Computed values

Crystal, Space group, measured, Theory, Volume [Å³/atom]
rhombohedral barium indium oxide (Ba3In4O9), R32, -, r²SCAN, 15.4
cubic magnesium oxide (MgO), I-43m, "MgO (Fm-3m): volume 9.31 Å³/atom (296 K, diffraction)", r2SCAN0, 9.2
hexagonal rhenium ruthenium boride (ReRuB3), P6_3mc, -, r²SCAN, 9.5
orthorhombic Hf2BC, Cmcm, -, r²SCAN, 12.8
HfNb3C3, Pm-3m, -, r²SCAN, 13.0
orthorhombic magnesium tantalum nitride (Mg2TaN3), Cmcm, -, r²SCAN, 12.2
cubic scandium palladium germanide (Sc3Pd4Ge), Im-3m, -, r²SCAN, 17.1
hexagonal molybdenum nitride (MoN2), P-6m2, -, r²SCAN, 9.4
orthorhombic technetium cobalt boride (TcCoB), Pnma, -, r²SCAN, 9.7
rhombohedral LaB3O6, R-3c, LaB3O6 (C2/c): volume 10.60 Å³/atom (diffraction), r2SCAN+rVV10, 11.4
Cu2V4O9, C2/c, -, r2SCAN+U, 10.1
tetragonal Ta2NbRe2 intermetallic, I4/mmm, -, r²SCAN, 16.6
cubic YSF, P2_13, YSF (P63/mmc): volume 19.88 Å³/atom (diffraction), r2SCAN+rVV10, 18.6
hexagonal titanium boride (TiB), P6_3/mmc, TiB (Pnma): volume 10.67 Å³/atom (diffraction), r²SCAN, 11.0
cubic Au2In2SeF6, Fd-3m, -, r²SCAN, 16.6
hexagonal barium carbide (BaC6), P6_3/mmc, -, r²SCAN, 12.2
orthorhombic strontium cobalt niobium oxide (Sr3CoNbO7), Aea2, -, HSE06, 13.4
orthorhombic cesium copper thorium sulfide (Cs2Cu2ThS4), Pbam, -, HSE06, 30.5
monoclinic iridium vanadium oxide (IrVO4), P2_1, -, r2SCAN+U, 10.2
orthorhombic SmTiO2N, Pmc2_1, -, r2SCANh, 11.7
cubic CaNi5 intermetallic, F-43m, -, r²SCAN, 13.1
monoclinic Li3BaCaPN4, Cc, -, r²SCAN, 12.2
tetragonal tantalum antimonide (Ta2Sb), P4/nmm, -, r2SCAN+D4, 21.2
tetragonal protactinium phosphide (PaP2), P4/nmm, -, r²SCAN, 19.6